crystal	space group	theory	volume [Å^3/atom]	measured
NaBH8O7	P-1	MACE-MPA-0+D3(BJ) (machine-learned potential)	8.7	volume 8.69 Å³/atom (diffraction)
SnSiO4	P21/c	PBEsol	9.8	-